Simulation summary

When strontium zirconium oxide (SrZrO3) in #221 (under 5 GPa pressure) is calculated with PET-MAD-S 1.6 (machine-learned potential) (remark: without LO-TO splitting), the highest Γ-point phonon frequency is 600 cm-1. When TiC3O8 in #12 is calculated with DFT (PBE) (remark: without LO-TO splitting), the highest Γ-point phonon frequency is 1051 cm-1. When sodium silver chloride (NaAgCl2) in #164 is calculated with PET-OMAD-S (machine-learned potential), the bulk modulus K is 35 GPa. We ran PET-OMat-S (machine-learned potential) on Ag3Cu3In2 in Pm and found that its frequency of the lowest Γ-point optical mode (negative values denote imaginary frequencies) is 59.26 cm-1. We ran DFT (PBEsol) on Hg4S2SeTe in #160 and found that its calculated E_gap is 0.00 eV. We ran PBE+D3(BJ) on AuAlNCl in R3m and found that its formation energy is 0.22 eV per atom. We ran DFT (PBEsol) on HfMnGe in P-62m (+0.75% uniaxial strain along [0001]) and found that its volume per atom is 15.5 Å³ per atom. When CaZrO3 in I4/mcm is calculated with DFT (PBE), the relative energy E_rel (reference: Pm-3m structure) is -112.0 meV per atom. When GaInNAs in #156 is calculated with MACE-MPA-0 (machine-learned potential), the bulk modulus K is 72 GPa. We ran DFT (PBEsol) on Ag2CuAl9 intermetallic in #123 and found that its volume per atom is 15.9 Å³ per atom. When NbSbO5 in #9 (under biaxial strain of -2.4% in the (001) plane, other dimensions fixed) is calculated with DFT (PBE), the nearest-neighbor distance averaged over all atoms is 1.914 Å, the shortest Sb nearest-neighbour distance is 1.941 Å and the distance from Sb to its farthest first-shell neighbor is 2.051 Å. When tin germanide (Sn5Ge3) in #215 is calculated with DFT (PBEsol), the lattice constant a is 6.223 Å, the density is 5.593 g/cm^3, the nearest-neighbor distance averaged over all atoms is 2.681 Å, the shortest Sn nearest-neighbour distance is 2.668 Å and the distance from Sn to its farthest first-shell neighbor is 2.778 Å. When RuFe2Ni intermetallic in #123 (uniaxially strained by +3% along [001], zero transverse strain) is calculated with r2SCAN meta-GGA, the total magnetic moment per atom is 1.99 Bohr magnetons per atom. We ran PBE+D3(BJ) on willemite-II Si3N4 (+3% uniaxial deformation along [001]) and found that its ΔE vs. the undeformed cell is 6.214 meV per atom and its uniaxial stress (tension positive) is 7.029 GPa. When anatase HfO2 in #141 is calculated with DFT (PBEsol), the volume per atom is 13.7 Å³ per atom. When HfO2 (P21/c) is measured, the volume is 11.53 Å³/atom (diffraction). We ran r2SCAN meta-GGA on Ga5Sc3N8 in P3m1 and found that its hole effective mass (harmonic mean over directions) is 0.696 mₑ. When CsBrF in #139 is calculated with DFT (PBEsol), the calculated lowest direct band-gap energy E_dir is 2.676 eV. When α-Sn is calculated with DFT (PBE), the near-Fermi-level density of states (DOS, window half-width ≈ 0.2 eV) is 0.086 states/eV per atom, the isotropic shear modulus μ (Hill approximation) is 20.27 GPa, the Young's modulus (Voigt–Reuss–Hill average) is 51.15 GPa, the single-crystal elastic constant C11 is 54.86 GPa, the single-crystal elastic constant C12 is 26.20 GPa and the single-crystal elastic constant C44 is 25.57 GPa. As measured, it has a C11 of 69 GPa (cubic, single crystal), a C12 of 29.3 GPa (semiconducting form) and a C44 of 36.2 GPa (semiconducting form). As measured, Sn (I41/amd) has a Young's modulus of 50 GPa. As measured, Sn (β, I41/amd) has a shear modulus of 18 GPa. When Li2NiSn2 intermetallic in #141 is calculated with DFT (PBE), the volume per atom is 18.3 Å³ per atom. We ran DFT (PBE) on lanthanum silver oxide (LaAgO3) in #185 and found that its volume per atom is 15.7 Å³ per atom. When hafnium zirconium silicide (HfZrSi2) in #25 is calculated with DFT (PBEsol), the formation energy is -0.63 eV per atom. When Au in #225 is calculated with DFT (PBE), the volume per atom is 17.9 Å³ per atom. In experiments on Au (Fm-3m), the volume is 16.96 Å³/atom (diffraction). When GeGaSbSe4 in #119 is calculated with PET-OMat-S (machine-learned potential), the frequency of the lowest Γ-point optical mode (negative values denote imaginary frequencies) is -129.3 cm-1. When ZrSiO4 in #11 is calculated with DFT (PBEsol), the formation energy is -3.07 eV per atom. In the lab, ZrSiO4 (zircon, I41/amd) shows a formation enthalpy of -2023.8 kJ/mol (298 K).